* K2PtS2 [No. 36]: DFT (PBEsol) volume 24.3 Å³/atom; vs measured: K2PtS2 (Immm): volume = 23.82 Å³/atom (diffraction)
* Ga2AlAsSb2 [P3m1]: DFT (LDA) lowest optical phonon at the zone centre (negative if imaginary) 44.97 cm⁻¹
* NiWB2 [No. 6]: WC density of states within about 0.4 eV of the Fermi level 0.380 states/eV per atom
* VNb2Mn3 [No. 123]: DFT (r2SCAN) lowest optical phonon at the zone centre (negative if imaginary) 107.5 cm⁻¹